{"compound": "AuInO2", "space_group": "R-3m, #166", "system": "-3% strain along the [11-20] axis, no transverse cell relaxation", "method": "DFT-PBEsol", "density of electronic states g(E) within roughly 0.2 eV on either side of the Fermi level [states/eV per atom]": 0.132, "strain energy per atom [meV/atom]": 8.008, "uniaxial normal stress (compression negative) [GPa]": -5.600, "mean carrier speed at the Fermi energy [10⁵ m/s]": 2.233}
{"compound": "CoPd2NiGe4", "space_group": "Pm, #6", "method": "SevenNet-0 (machine-learned potential)", "remark": "doubtful: it relaxed to a cell whose proportions differ from the given one's by over 8%", "ΔHf [eV/atom]": -0.33}
{"compound": "ScY2N3", "space_group": "P-3m1", "method": "DFT-PBEsol", "K0 [GPa]": 181}
{"compound": "C15 ZrZn2", "system": "at a pressure of 2.5 GPa", "method": "MACE-MPA-0 (machine-learned potential)", "remark": "without LO-TO splitting", "highest phonon wavenumber at q = 0 (without LO–TO splitting) [cm-1]": 215}
{"compound": "NbSi7C8", "space_group": "P3m1, #156", "method": "LAK", "density of electronic states g(E) within roughly 0.4 eV on either side of the Fermi level [states/eV per atom]": 0.111}
{"compound": "2H-copper gallium oxide", "space_group": "P6_3/mmc, #194", "system": "+1% (0001) biaxial strain", "method": "PET-OMAD-S+D3(BJ) (machine-learned potential)", "strain energy per atom [meV/atom]": 1.913, "mean biaxial stress (tension positive) [GPa]": 2.803}
{"compound": "Lu4Ti3O12", "space_group": "R-3, #148", "system": "at a pressure of 8 GPa", "method": "rev-vdW-DF2", "mh* (harmonic average over directions) [mₑ]": 0.916}
{"compound": "Sn3HfZr2O9", "space_group": "Cmmm, #65", "method": "DFT-PBE", "mh* (harmonic average over directions) [mₑ]": 0.404}
{"compound": "BaPbSn2O6", "space_group": "I-42m, #121", "system": "+3% (001) biaxial strain", "method": "SevenNet-0 (machine-learned potential)", "mean atomic volume [Å³/atom]": 14.9}
{"compound": "WGeSi", "space_group": "Cmcm, #63", "system": "+1.6% strain along the [100] axis, no transverse cell relaxation", "method": "SCAN", "strain energy per atom [meV/atom]": 4.836, "uniaxial normal stress (compression negative) [GPa]": 6.866}
{"compound": "AuCuV2Se4", "space_group": "P-6m2, #187", "system": "at a pressure of 10 GPa", "method": "DFT-PBE", "unit cell dimension a [angstrom]": 3.176, "lattice parameter c [angstrom]": 15.78, "crystal density [g/cm^3]": 8.170, "average nearest-neighbour interatomic distance [angstrom]": 2.364, "d_min(V–first shell) [angstrom]": 2.416, "longest V bond length in the first coordination shell [angstrom]": 2.428}
{"compound": "MnSnTa2O8", "space_group": "C2/m, #12", "system": "+0.8% (100) biaxial strain", "method": "DFT-PBE", "mean atomic volume [Å³/atom]": 15.4}
{"compound": "TaCu", "space_group": "R-3m, #166", "system": "+2.25% biaxial (0001) strain at constant perpendicular cell length", "method": "DFT-PBEsol", "remark": "doubtful", "strain energy per atom [meV/atom]": 18.66}
{"compound": "bismuth-I", "system": "[0001]–[11-20] shear strain: +4.5%", "method": "DFT-PBE", "strain energy per atom [meV/atom]": 1.940, "τ [GPa]": 0.427}
{"compound": "AgAlAs2P2", "space_group": "C2, #5", "system": "at a pressure of 1 GPa", "method": "DFT-PBEsol", "unit cell dimension a [angstrom]": 10.16, "b lattice parameter [angstrom]": 4.297, "lattice parameter c [angstrom]": 7.102, "crystal density [g/cm^3]": 4.796, "average nearest-neighbour interatomic distance [angstrom]": 2.364, "d_min(Al–first shell) [angstrom]": 2.395}
{"compound": "BaMgB8", "space_group": "Pmn2_1, #31", "method": "DFT-r2SCAN", "remark": "doubtful: it includes the strain energy of another functional's geometry", "ΔHf [eV/atom]": -0.08}
{"compound": "ordered Si0.5Ge2.5C", "space_group": "P3m1, #156", "method": "GFN1-xTB (tight binding)", "mean atomic volume [Å³/atom]": 17.7}
{"compound": "InAlO3", "space_group": "R3c", "system": "+1.5% biaxial strain in the (11-20) plane", "method": "PET-MAD-S 1.6+D3(BJ) (machine-learned potential)", "mean atomic volume [Å³/atom]": 10.3}
{"compound": "Y5ScTa2O14", "space_group": "C2/m, #12", "method": "DFT-PBEsol", "mh* (harmonic average over directions) [mₑ]": 2.454}
{"compound": "Cu2RhCoAl4", "space_group": "P4/mmm, #123", "method": "DFT (LDA)", "magnetic moment per atom [μB/atom]": 0.00}
{"compound": "NaNO2 (sodium nitrite)", "space_group": "Imm2, #44", "method": "DFT (LDA)", "mean atomic volume [Å³/atom]": 12.0, "measured": "volume = 13.92 Å³/atom (diffraction)"}
{"compound": "BaSrZr2O6", "space_group": "P4/mmm, #123", "method": "PBEsol+SOC", "mean atomic volume [Å³/atom]": 14.4}
{"compound": "TiSiO4", "space_group": "F-43m", "system": "on the lattice of GeSiO4", "method": "DFT-PBEsol", "remark": "doubtful", "average nearest-neighbour interatomic distance [angstrom]": 1.610}
{"compound": "TaNb7C4N4", "space_group": "C2", "method": "MACE-MPA-0 (machine-learned potential)", "K0 [GPa]": 327}
{"compound": "GaYN2", "space_group": "Cm, #8", "method": "PET-MAD-S 1.6 (machine-learned potential)", "Hill shear modulus [GPa]": 49.57, "Young's modulus (Voigt–Reuss–Hill average) [GPa]": 131.9, "Poisson's ratio (Voigt–Reuss–Hill average)": 0.330, "aggregate compressional wave velocity VP [km s⁻¹]": 5.941, "polycrystalline transverse sound velocity [km s⁻¹]": 2.991, "Debye temperature (elastic) [K]": 414.5}
{"compound": "MgHfSi2O7", "space_group": "C2", "system": "-1.2% biaxial strain in the (010) plane", "method": "DFT-PBE", "electron band mass [mₑ]": 0.68}
{"compound": "NaMgNdHg", "space_group": "F-43m, #216", "system": "-2% [001] uniaxial strain", "method": "DFT-r2SCAN", "remark": "not the ground state", "magnetic moment per atom [μB/atom]": 1.11}
{"compound": "MnFeNi6", "space_group": "P4/mmm, #123", "system": "-1.2% (001) biaxial strain", "method": "DFT (LDA)", "density of electronic states g(E) within roughly 0.2 eV on either side of the Fermi level [states/eV per atom]": 0.893, "spin polarization ratio near the Fermi energy [%]": -16.29, "maximum spin magnetic moment on a single atom [Bohr magnetons]": 2.884}
{"compound": "CoNi2Si6", "space_group": "P-3m1, #164", "system": "+0.75% (0001) biaxial strain", "method": "revPBE", "density of electronic states g(E) within roughly 0.2 eV on either side of the Fermi level [states/eV per atom]": 0.214, "strain energy per atom [meV/atom]": 1.583, "mean biaxial stress (tension positive) [GPa]": 2.290}
{"compound": "YCoAs", "space_group": "P6_3/mmc, #194", "method": "DFT-PBE", "maximum spin magnetic moment on a single atom [Bohr magnetons]": 0.010}
{"compound": "CsCl-type ruthenium monosilicide", "method": "DFT-PBEsol", "remark": "doubtful: it includes the strain energy of another functional's geometry", "energy relative to the P213 phase [meV/atom]": -9.26}
{"compound": "Sc2InGaN4", "space_group": "Cmmm, #65", "method": "DFT-PBE", "calculated energy gap [eV]": 0.40}